Within PBEsol+D3, a N dopant on an O site (4-fold site) in tetragonal SnSiO4 (space group P-42_1m, no. 113) (12.5% N doping) is found to have a total spin magnetic moment of the cell of 1 Bohr magnetons and a largest atomic spin magnetic moment of 0.803 Bohr magnetons.

In experiments on Cu (fcc, Fm-3m), the mean surface energy is 1.7 J/m². The (110) surface of Cu (space group Fm-3m) (6.3 Å film) was studied in r2SCAN meta-GGA (remark: doubtful: it includes the strain energy of another functional's geometry), where its E_surf equals 1.8 J/m2.

The (110) surface of Pb2SSe (space group P4mm) (12.3 Å film) was studied in DFT-LDA, where its EA equals 3.8 eV.

Within DFT (PBEsol), the (010) surface plane of B27 iron monoboride (film 7.4 angstroms in thickness) is found to have a net spin moment of 0.6 μ_B/atom.

Within DFT (PBEsol), a (10-10) film of Ta2C (about 8 Å thick, with V for the outermost Ta) is found to have a vacuum work function of 3.4 eV.

cubic Cu3Co (space group Pm-3m, no. 221) was studied in DFT (PBEsol) (remark: doubtful), where its mean density of states in a window of roughly ±0.4 eV centred on EF equals 1.096 states/eV per atom and its degree of spin polarisation around EF equals -73.21 %.

The (11-20) surface plane of trigonal TaSiC2 (space group P3m1, no. 156) (film 4.8 angstroms in thickness) was studied in DFT (PBEsol), where its E_surf equals 2.3 J/m2.

Within PBE+D3(BJ), an As dopant on a S site (next to 3 Mo) in trigonal MoTaS2Te2 (space group P3m1, no. 156) (1 out of 8) (remark: doubtful: the cell may not be fully relaxed) is found to have a length of lattice vector a of 3.410 Å, a c of 12.71 Å and a ΔV/V (per-atom volumes) of 0.580 %.

In the lab, SiO2 (phase not stated) shows a mean surface energy of 0.287 J/m² (surface free energy in vacuo). Within DFT (PBEsol), the (110) surface plane of orthorhombic tridymite (silicon dioxide) (space group C222_1, no. 20) (film 13.1 angstroms in thickness) is found to have an E_surf of 1.9 J/m2.

Within DFT (PBEsol), the (100) surface of YNbO4 (space group P21) (10.2 Å film) is found to have an EA of 4.1 eV.

Within DFT (PBE), a Cd dopant on an In site in trigonal Al3InN4 (space group P3m1, no. 156) (1 out of 4) (remark: doubtful) is found to have a substitution energy of 1.8 eV.

Experiment gives the (110) surface of InP (F-43m) an electron affinity of 4.4 eV ((110) face, derived from the photoelectric threshold). The (110) surface of zinc-blende InP (space group F-43m) (4.2 Å film) was studied in PBEsol+D3(BJ), where its EA equals 3.7 eV.

The (001) surface plane of scheelite-type PWO (space group I4_1/a, no. 88) (film 8.9 angstroms in thickness) was studied in MS2 (remark: doubtful: it includes the strain energy of another functional's geometry), where its E_surf equals 0.4 J/m2.

Experimentally, bulk PbF2 (cubic, Fm-3m) has a band gap of 5.0 eV. The (111) surface plane of β-lead(II) fluoride (film 13.6 angstroms in thickness) was studied in DFT-LDA, where its calculated Eg equals 4.1 eV.

tetragonal Sn2TiZrBa4O12 (space group I4/mmm, no. 139) was studied in SCAN, where its electron band mass equals 0.32 m₀.

Within r²SCAN+rVV10, TaVN2 (space group Amm2) is found to have a calculated Eg of 0.0 eV.

Within DFT (PBE), a Sn dopant on an Al site in monoclinic InAlMg2 (space group P2/m, no. 10) (1 out of 8) is found to have a mean density of states in a window of roughly ±0.4 eV centred on EF of 0.386 states/eV per atom.

Within HSE06 hybrid DFT, a freestanding sheet of Si4H is found to have a calculated smallest valence-to-conduction band gap at the same k-point of 2.116 eV.

The (010) surface of Al6As3SbP2 (space group Cm) (18.1 Å film) was studied in DFT (PBE), where its valence band maximum below the vacuum level equals 4.9 eV.

Within MACE-MPA-0 (machine-learned potential), L12 Ni3Pt is found to have a mean atomic volume of 12 Å^3/atom.

Measurements on bulk CdS (P63mc) find a band gap of 2.42 eV. Within HSE06@PBE, the (11-20) surface of wurtzite CdS (space group P63mc) (8.3 Å film) is found to have a calculated Eg of 2.7 eV.

The neutral O self-interstitial in rhombohedral InCdYO4 (space group R3m, no. 160) (28-site supercell, all Δμ = 0 relative to the elemental phases) was studied in MACE-MPA-0 (machine-learned potential), where its defect formation energy equals 0.8 eV.

In experiments on bulk Ru (P63/mmc), the band gap is 0 eV (a metal, no gap). Within r²SCAN+rVV10, the (111) surface plane of fcc ruthenium metal (film 19.6 angstroms in thickness) is found to have a calculated Eg of 0.0 eV.

The (010) surface plane of monoclinic Cd4SSe3 (space group Cm, no. 8) (film 8.5 angstroms in thickness) was studied in revPBE+D3(BJ), where its valence band maximum below the vacuum level equals 5.8 eV.

The (110) surface plane of tetragonal Al2CuRh (space group P4/mmm, no. 123) (film 4.2 angstroms in thickness) was studied in DFT-LDA, where its vacuum work function equals 4.8 eV.

The neutral F self-interstitial in rhombohedral chromium trifluoride (space group R-3c, no. 167) (32-atom host supercell) was studied in DFT (PBEsol), where its largest host-atom relaxation distance equals 0.486 Å.

Within DFT-LDA, the (100) surface of NiZnAl4 (space group I422) (12.1 Å film) (remark: doubtful: it includes the strain energy of another functional's geometry) is found to have an E_surf of 1.4 J/m2.

Within LAK, monoclinic WTaGe2Si2 (space group Cm, no. 8) is found to have a mean density of states in a window of roughly ±0.4 eV centred on EF of 0.231 states/eV per atom.

Within PW91, the (111) surface plane of fluorite cadmium(II) fluoride (film 12.7 angstroms in thickness) (remark: doubtful: it includes the strain energy of another functional's geometry) is found to have an E_surf of 0.3 J/m2.

A freestanding sheet of trigonal Ga2TeSe (space group P-3m1, no. 164) (4 layers thick) was studied in PBE+D3(BJ), where its cleavage energy Ecl equals 0.3 J/m2.

tetragonal K2BrCl (space group P4/mmm, no. 123) was studied in DFT (PBEsol), where its crystallographic density Dx equals 2.442 g/cm3, its average nearest-neighbor distance ⟨dNN⟩ equals 3.204 Å, its avg. distance from Cl to its 6 NNs equals 3.205 Å and its avg. distance from Br to its 6 NNs equals 3.205 Å.

The (010) surface of TiIrSi2 (space group Pmc21) (13.9 Å film) was studied in r2SCAN meta-GGA, where its mean density of states in a window of roughly ±0.2 eV centred on EF equals 0.565 states/eV per atom.